We ran DFT (r2SCAN) on Li2InGaS4 (I-4) (at 8 GPa) (remark: without LO-TO splitting) and found that its highest zone-center phonon frequency is 523 cm⁻¹.

When InAlWO6 (P-31c) (+3% biaxial strain in the (0001) plane, other dimensions held) is calculated with DFT-PBEsol (remark: without LO-TO splitting), the highest zone-center phonon frequency is 764 cm⁻¹.

When SiSn (P63mc, #186) (biaxial ε_∥ = -0.5%, (0001) plane) is calculated with MACE-MPA-0 (machine-learned potential) (remark: without LO-TO splitting), the highest zone-center phonon frequency is 309 cm⁻¹.

When Sc3LiAl2 (P4/mmm, #123) is calculated with vdW-DF3-opt1 (remark: without LO-TO splitting), the highest zone-center phonon frequency is 342 cm⁻¹.

We ran PET-OMat-S (machine-learned potential) on Cd2Hg5Te7 (R3m) (remark: without LO-TO splitting) and found that its highest zone-center phonon frequency is 139 cm⁻¹.

We ran DFT-PBEsol on LuTaS4 (C2/c, #15) (remark: without LO-TO splitting) and found that its highest zone-center phonon frequency is 434 cm⁻¹.

When Se (R-3, #148) is calculated with r²SCAN+D3(BJ) (remark: without LO-TO splitting), the highest zone-center phonon frequency is 246 cm⁻¹. Measurements on Se (P3221) find a highest zone-centre phonon of 237 cm⁻¹ (Raman-active A1 mode).

When KHI2 (I4/mcm, #140) is calculated with DFT (r2SCAN) (remark: without LO-TO splitting), the highest zone-center phonon frequency is 753 cm⁻¹.

We ran DFT (r2SCAN) on TeSO6 (R-3) (on the lattice of TeSeO6) (remark: without LO-TO splitting) and found that its highest zone-center phonon frequency is 725 cm⁻¹.

We ran PET-OMAD-S (machine-learned potential) on La2PtPb3 (Imm2, #44) (remark: without LO-TO splitting) and found that its highest zone-center phonon frequency is 127 cm⁻¹.

When Si5C (P-6m2, #187) (-1% uniaxial deformation along [1-100]) is calculated with DFT (r2SCAN) (remark: without LO-TO splitting), the highest zone-center phonon frequency is 737 cm⁻¹.

When GaAlPSb (Pmm2, #25) (biaxial ε_∥ = +2%, (010) plane) is calculated with DFT-PBEsol (remark: without LO-TO splitting), the highest zone-center phonon frequency is 386 cm⁻¹.

When MnRh2Al3 (P4/mmm, #123) (at the lattice parameters of MnCo2Al3) is calculated with DFT-PBEsol (remark: without LO-TO splitting), the highest zone-center phonon frequency is 457 cm⁻¹.

We ran DFT (LDA) on AgCuAl2 (Pmmm, #47) (remark: without LO-TO splitting) and found that its highest zone-center phonon frequency is 263 cm⁻¹.

When AlB2-type YSi2 (+3.6% shear, axes [0001] and [1-100]) is calculated with DFT-PBEsol (remark: without LO-TO splitting), the highest zone-center phonon frequency is 418 cm⁻¹.

We ran DFT (r2SCAN) on L12 PtPd3 (Pm-3m) (-3% biaxial strain in the (001) plane, other dimensions held) (remark: without LO-TO splitting) and found that its highest zone-center phonon frequency is 251 cm⁻¹.